DFT results

Calculations on Pd$_{Al}$ in A15 AlNb$_3$ (Pm$\bar{3}$n) (substituted fraction x = 1/16) with r2SCAN meta-GGA yield a lattice constant a of 5.183 Å, a mean distance from the doped site to its 12 nearest neighbours of 2.909 Å and a change in volume per atom of -0.058 %.

Calculations on CoSr$_2$O$_2$Cl$_2$ (I4/mmm) with r2SCAN meta-GGA yield a lattice constant a of 4.036 Å and a lattice constant c of 15.26 Å. In experiments on CoSr2O2Cl2 (I4/mmm), a = 4.063, c = 15.125 Å (powder X-ray diffraction).